LiClF2 [C2] | r2SCAN+rVV10 | volume per atom 14 A^3/atom
orthorhombic NaH₂S(SeH) [Pmc2₁] | rev-vdW-DF2 | volume per atom 18 A^3/atom
hexagonal Ca₂NI [P6₃/mmc] | DFT-r2SCAN | volume per atom 23 A^3/atom
monoclinic SrCa(TeO₃)₂ [P2₁/m] | DFT-r2SCAN | volume per atom 16 A^3/atom
tetragonal Sr₂MgGe₂ [P4/mbm] | DFT-r2SCAN | volume per atom 28 A^3/atom
hexagonal BaCeAs₂ [P6₃/mmc] | r2SCAN+rVV10 | volume per atom 30 A^3/atom
orthorhombic BaSrMoO₅ [Pna2₁] | DFT-r2SCAN | volume per atom 14 A^3/atom
Ba2Ge5Si3O18 [P-6] | r2SCAN+rVV10 | volume per atom 13 A^3/atom
trigonal GeF₂ [P3̄m1] | rev-vdW-DF2 | volume per atom 15 A^3/atom [expt.: GeF2 (P212121): volume = 16.73 Å³/atom (diffraction)]
hexagonal RbAs₄O₆Br [P6/mmm] | r2SCAN+rVV10 | volume per atom 18 A^3/atom
CsBiF6 [R-3] | r2SCAN+rVV10 | volume per atom 18 A^3/atom [expt.: volume = 18.78 Å³/atom (diffraction)]
Tl3V5O14 [P31m] | DFT-PBEsol | volume per atom 16 A^3/atom [expt.: volume = 15.29 Å³/atom (296 K, diffraction)]
rhombohedral Rb₂Ge₂Si₂O₇ [R3̄m] | r2SCAN+rVV10 | volume per atom 16 A^3/atom
cubic NaIrP [P2₁3] | DFT-r2SCAN | volume per atom 20 A^3/atom
triclinic K₂Na₂Se₃S₃ [P1] | r2SCAN+rVV10 | volume per atom 25 A^3/atom
orthorhombic RbLiCl₂ [Cmcm] | r2SCAN+rVV10 | volume per atom 26 A^3/atom
tetragonal CsZnPS₄ [I4̄] | r2SCAN+rVV10 | volume per atom 27 A^3/atom
cubic LiYIn₂ [Fm3̄m] | DFT-r2SCAN | volume per atom 24 A^3/atom
orthorhombic ThZrSb₂Te₂ [Imm2] | r2SCAN+D4 | volume per atom 29 A^3/atom
monoclinic Cs₂SnSe₃ [C2/m] | r2SCAN+rVV10 | volume per atom 39 A^3/atom [expt.: volume = 41.20 Å³/atom (diffraction)]
tetragonal Pd₃Ga [I4/mmm] | DFT-r2SCAN | volume per atom 15 A^3/atom
cubic PaAu₂Tl [Fm3̄m] | DFT-r2SCAN | volume per atom 22 A^3/atom
BaZn2Sn2 [P4/nmm] | r2SCAN+rVV10 | volume per atom 25 A^3/atom [expt.: volume = 24.92 Å³/atom (diffraction)]
Sc2TcAl [Fm-3m] | r2SCAN+rVV10 | volume per atom 18 A^3/atom